{"formula": "wurtzite AlN", "sg": "P63mc", "xc": "DFT (PBEsol)", "reciprocal of the direction-averaged inverse hole effective mass [mₑ]": 0.652}
{"formula": "bcc W", "xc": "DFT (PBE)", "average volume per atom [Å^3/atom]": 16, "lab value": "volume 15.85 Å³/atom (298 K, diffraction)"}
{"formula": "trigonal cesium thallium hafnium fluoride CsTlHfF6", "sg": "P3m1, trigonal", "xc": "WC", "calculated E_g^dir [eV]": 5.933}
{"formula": "PbSnHfRuO6", "sg": "F-43m", "xc": "SevenNet-0 (machine-learned potential)", "average volume per atom [Å^3/atom]": 13}
{"formula": "BeTe", "sg": "F-43m", "xc": "GW (G0W0 from PBE)", "calculated energy band gap [eV]": 2.9, "lab value": "band gap 2.8 eV"}
{"formula": "tetragonal hafnium tungsten telluride HfWTe8", "sg": "P422, tetragonal", "xc": "DFT (PBE)", "length of lattice vector a [angstrom]": 6.605, "unit-cell parameter c [angstrom]": 7.012, "ρ [g/cm3]": 7.507, "average nearest-neighbor distance [angstrom]": 2.870}
{"formula": "MgZnO2", "sg": "P3m1", "xc": "DFT (PBE)", "remark": "without LO-TO splitting", "highest phonon wavenumber at q = 0 (without LO–TO splitting) [cm⁻¹]": 516}
{"formula": "monoclinic zinc tin oxide ZnSnO3", "sg": "C2/m, monoclinic", "xc": "MACE-MPA-0 (machine-learned potential)", "remark": "without LO-TO splitting", "highest phonon wavenumber at q = 0 (without LO–TO splitting) [cm⁻¹]": 630}